Calculated properties

niobium metal by GFN1-xTB (tight binding) -> aggregate compressional wave velocity V_P 4.262 km/s, transverse acoustic velocity v_T in polycrystalline form 2.107 km/s, Debye temperature derived from elastic moduli 263.5 K [experimental value: longitudinal speed of sound = 4.92 km/s (polycrystal, 293 K), transverse speed of sound = 2.1 km/s (polycrystal, 293 K), Debye temperature = 275 K (compiled low-temperature limit)]
Ga3PAsSb (Cm) by DFT-PBEsol -> aggregate compressional wave velocity V_P 4.862 km/s, transverse acoustic velocity v_T in polycrystalline form 2.827 km/s, Debye temperature derived from elastic moduli 325.9 K
Al2As2Ga2PSb (#39) by GFN1-xTB (tight binding) -> aggregate compressional wave velocity V_P 4.778 km/s, transverse acoustic velocity v_T in polycrystalline form 2.470 km/s, Debye temperature derived from elastic moduli 287.4 K
AlN (Fm-3m) by PET-OMat-S+D3(BJ) (machine-learned potential) -> aggregate compressional wave velocity V_P 11.15 km/s, transverse acoustic velocity v_T in polycrystalline form 7.151 km/s, Debye temperature derived from elastic moduli 1161 K [experimental value: AlN (P63mc): Debye temperature = 1150 K (298 K); AlN (wurtzite, P63mc): longitudinal speed of sound = 10127 m/s, transverse speed of sound = 6333 m/s]
ordered Mn3Al0.5In0.5 (#200) by SevenNet-l3i5 (machine-learned potential) -> aggregate compressional wave velocity V_P 5.091 km/s, transverse acoustic velocity v_T in polycrystalline form 2.677 km/s, Debye temperature derived from elastic moduli 383.9 K
B6N5P (#8) by DFT-PBEsol -> aggregate compressional wave velocity V_P 14.48 km/s, transverse acoustic velocity v_T in polycrystalline form 9.344 km/s, Debye temperature derived from elastic moduli 1614 K
Pd3Sc (#221), at the lattice parameters of ScAl3 by PET-OMat-S (machine-learned potential) -> aggregate compressional wave velocity V_P 4.110 km/s, transverse acoustic velocity v_T in polycrystalline form 2.106 km/s, Debye temperature derived from elastic moduli 271.6 K
cubic cadmium sulphide (#216) by PET-OMat-S+D3(BJ) (machine-learned potential) -> aggregate compressional wave velocity V_P 4.108 km/s, transverse acoustic velocity v_T in polycrystalline form 1.889 km/s, Debye temperature derived from elastic moduli 216.1 K [experimental value: CdS (P63mc): Debye temperature = 215 K (from elastic constants, low-temperature limit, T = 0); CdS (hexagonal, point group 6mm, P63mc): transverse speed of sound = 1800 m/s (single crystal, shear mode); CdS (wurtzite, P63mc): longitudinal speed of sound = 4.24 km/s]
ordered GaSb0.25As0.75 (#215) by DFT-PBEsol -> aggregate compressional wave velocity V_P 4.591 km/s, transverse acoustic velocity v_T in polycrystalline form 2.655 km/s, Debye temperature derived from elastic moduli 303.6 K
L12 PbPt3 (#221) by EAM (force field) -> aggregate compressional wave velocity V_P 2.648 km/s, transverse acoustic velocity v_T in polycrystalline form 0.636 km/s, Debye temperature derived from elastic moduli 81.35 K
ordered Ga0.8Al0.2As (#119) by DFT-PBE -> aggregate compressional wave velocity V_P 4.934 km/s, transverse acoustic velocity v_T in polycrystalline form 2.916 km/s, Debye temperature derived from elastic moduli 334.9 K
cubic PTO (#221) by PET-MAD-S 1.6 (machine-learned potential) -> aggregate compressional wave velocity V_P 6.075 km/s, transverse acoustic velocity v_T in polycrystalline form 3.421 km/s, Debye temperature derived from elastic moduli 492.6 K [experimental value: PbTiO3 (P4mm): Debye temperature = 337 K (polycrystal, calorimetric, specific heat)]
strontium iodide (#225) by MACE-MPA-0 (machine-learned potential) -> aggregate compressional wave velocity V_P 2.653 km/s, transverse acoustic velocity v_T in polycrystalline form 1.027 km/s, Debye temperature derived from elastic moduli 98.59 K
ordered Mg0.75Cd0.25Te (#215) by PET-MAD-S 1.6 (machine-learned potential) -> aggregate compressional wave velocity V_P 3.474 km/s, transverse acoustic velocity v_T in polycrystalline form 1.647 km/s, Debye temperature derived from elastic moduli 170.2 K
L12 Ni3Pd (#221) by SevenNet-l3i5 (machine-learned potential) -> aggregate compressional wave velocity V_P 5.271 km/s, transverse acoustic velocity v_T in polycrystalline form 2.543 km/s, Debye temperature derived from elastic moduli 370.3 K
B2 AlCo (#221) by DFT-PBEsol -> aggregate compressional wave velocity V_P 7.458 km/s, transverse acoustic velocity v_T in polycrystalline form 4.329 km/s, Debye temperature derived from elastic moduli 638.5 K [experimental value: Debye temperature = 630 K (calorimetric, adiabatic low-temperature calorimetry)]
O7TeZn4 (#216) by MACE-MPA-0 (machine-learned potential) -> aggregate compressional wave velocity V_P 5.703 km/s, transverse acoustic velocity v_T in polycrystalline form 2.647 km/s, Debye temperature derived from elastic moduli 370.0 K
Li2PbTl (#225), at the lattice parameters of Li2CdPb by PET-OMat-S (machine-learned potential) -> aggregate compressional wave velocity V_P 2.743 km/s, transverse acoustic velocity v_T in polycrystalline form 1.508 km/s, Debye temperature derived from elastic moduli 183.8 K
B20 cobalt monosilicide by DFT-PBE -> aggregate compressional wave velocity V_P 7.502 km/s, transverse acoustic velocity v_T in polycrystalline form 4.180 km/s, Debye temperature derived from elastic moduli 625.5 K [experimental value: Debye temperature = 625 K (B20, from elastic constants)]
TiAgGa2 (Fm-3m) by PET-OMat-S (machine-learned potential) -> aggregate compressional wave velocity V_P 3.871 km/s, transverse acoustic velocity v_T in polycrystalline form 1.496 km/s, Debye temperature derived from elastic moduli 197.3 K
H6Na2Pt (#225) by MACE-MPA-0 (machine-learned potential) -> aggregate compressional wave velocity V_P 3.823 km/s, transverse acoustic velocity v_T in polycrystalline form 2.169 km/s, Debye temperature derived from elastic moduli 322.3 K
GaBi (F-43m), on the lattice of GaSb by DFT-PBEsol -> aggregate compressional wave velocity V_P 3.439 km/s, transverse acoustic velocity v_T in polycrystalline form 1.644 km/s, Debye temperature derived from elastic moduli 180.1 K
Cu4P4Sn (#215) by PET-MAD-S 1.6 (machine-learned potential) -> aggregate compressional wave velocity V_P 4.744 km/s, transverse acoustic velocity v_T in polycrystalline form 1.949 km/s, Debye temperature derived from elastic moduli 249.7 K
perovskite thallium manganese fluoride by MACE-MPA-0 (machine-learned potential) (remark: not the ground state) -> aggregate compressional wave velocity V_P 3.823 km/s, transverse acoustic velocity v_T in polycrystalline form 2.017 km/s, Debye temperature derived from elastic moduli 265.4 K
rock-salt niobium monocarbide by PET-MAD-S 1.6 (machine-learned potential) -> aggregate compressional wave velocity V_P 6.789 km/s, transverse acoustic velocity v_T in polycrystalline form 3.697 km/s, Debye temperature derived from elastic moduli 545.6 K [experimental value: Debye temperature = 790 K (calorimetric, T³ term of the low-temperature heat capacity)]
ordered Ga0.125Al0.875P (#6) by DFT-PBEsol -> aggregate compressional wave velocity V_P 7.544 km/s, transverse acoustic velocity v_T in polycrystalline form 4.175 km/s, Debye temperature derived from elastic moduli 506.6 K
zinc-blende AlP (F-43m), on the lattice of GaP by SevenNet-0 (machine-learned potential) -> aggregate compressional wave velocity V_P 7.417 km/s, transverse acoustic velocity v_T in polycrystalline form 3.667 km/s, Debye temperature derived from elastic moduli 445.1 K [experimental value: unstrained AlP (F-43m): Debye temperature = 687 K (300 K)]
germanium-IV by DFT-PBEsol -> aggregate compressional wave velocity V_P 4.530 km/s, transverse acoustic velocity v_T in polycrystalline form 2.598 km/s, Debye temperature derived from elastic moduli 311.6 K [experimental value: Ge (Fd-3m): longitudinal speed of sound = 5.18 km/s (293 K), transverse speed of sound = 3.26 km/s; Ge (diamond, Fd-3m): Debye temperature = 370 K (0 K)]
CdCs2H6Pb (#225) by PET-MAD-S 1.6 (machine-learned potential) -> aggregate compressional wave velocity V_P 3.141 km/s, transverse acoustic velocity v_T in polycrystalline form 1.848 km/s, Debye temperature derived from elastic moduli 235.3 K
AgAl2Co (#123) by DFT-PBEsol -> aggregate compressional wave velocity V_P 5.763 km/s, transverse acoustic velocity v_T in polycrystalline form 3.088 km/s, Debye temperature derived from elastic moduli 430.0 K
Zn3Zr (#221) by PET-OMat-S (machine-learned potential) -> aggregate compressional wave velocity V_P 4.489 km/s, transverse acoustic velocity v_T in polycrystalline form 2.306 km/s, Debye temperature derived from elastic moduli 299.9 K
zinc-blende Si0.5Ge0.5 by DFT-r2SCAN -> aggregate compressional wave velocity V_P 6.575 km/s, transverse acoustic velocity v_T in polycrystalline form 4.014 km/s, Debye temperature derived from elastic moduli 474.9 K